vanadium tungsten oxide VWO₅ (space group Cc, No. 9) by SevenNet-l3i5 (machine-learned potential) => bulk modulus B 93 GPa
Y₄As₂Se₃ (space group P-6m2, No. 187) by r2SCAN meta-GGA => bulk modulus B 60 GPa
SrAl2TiO6 (space group P4/mmm) by DFT (PBEsol) => bulk modulus B 198 GPa
PbSi₂N₄ (space group I-42d, No. 122) by GFN1-xTB (tight binding) => bulk modulus B 135 GPa
Cu2InScO4 (space group P-3m1) by MACE-MPA-0 (machine-learned potential) => bulk modulus B 123 GPa
ordered In₀.₆Ga₀.₄P (space group R3m, No. 160) by GFN1-xTB (tight binding) => bulk modulus B 70 GPa
SiPCl (space group Ima2, No. 46) by PET-MAD-S 1.6+D3(BJ) (machine-learned potential) (remark: doubtful: it relaxed to a cell whose proportions differ from the given one's by over 8%) => bulk modulus B 15 GPa
rock salt tantalum carbide (space group Fm-3m, No. 225) by rVV10 => bulk modulus B 311 GPa; vs measured: bulk modulus = 330 GPa (298 K, isothermal)
ordered Hf₀.₆Zr₀.₄O₂ (space group I4/mmm, No. 139) by MACE-MPA-0 (machine-learned potential) => bulk modulus B 240 GPa
Pb₂GeSe₃ (space group P-3m1, No. 164) by PET-OMAD-S (machine-learned potential) => bulk modulus B 52 GPa
wurtzite cadmium selenide (space group P6₃mc, No. 186) by SevenNet-l3i5 (machine-learned potential) => bulk modulus B 45 GPa; vs measured: bulk modulus = 53 GPa (wurtzite)
ordered ZrS₁.₅Se₀.₅ (space group P3m1, No. 156) by MACE-MPA-0+D3(BJ) (machine-learned potential) => bulk modulus B 41 GPa
In₃Bi intermetallic (space group Fm-3m, No. 225) by DFT (PBE) => bulk modulus B 33 GPa
Co5CuSn2 (space group Pmm2) by PET-OMat-S (machine-learned potential) => bulk modulus B 141 GPa
potassium bismuth oxide KBiO₂ (space group R-3m, No. 166) by DFT-LDA => bulk modulus B 83 GPa
In5NP3As (space group P1), P1 order by PET-OMat-S (machine-learned potential) => bulk modulus B 62 GPa